DFT results

formula & space group & theory & atomic volume [Å³ per atom] & lab value \\
\hline
Pb2CdS2Se & P3m1 & LDA & 23.9 & - \\
ScAgSSe & R3m & PET-MAD-S 1.6 (machine-learned potential) & 22.4 & - \\
Cd$_{2}$Ge$_{2}$AsP$_{2}$Sb & C2 & SG4 & 24.7 & - \\
Al$_{2}$GaAs$_{3}$ & R3 & PBEsol & 22.8 & - \\
ZnCd$_{3}$SSe$_{2}$Te & Cm & r²SCAN & 27.7 & - \\
MgLa$_{2}$ZrO$_{6}$ & R$\bar{3}$ & SCAN & 13.1 & - \\
C14 Laves phase Na$_{2}$K & - & PBEsol & 46.7 & volume 49.76 Å³/atom (diffraction) \\
Zr$_{2}$SiN & R$\bar{3}$m & LDA & 14.9 & - \\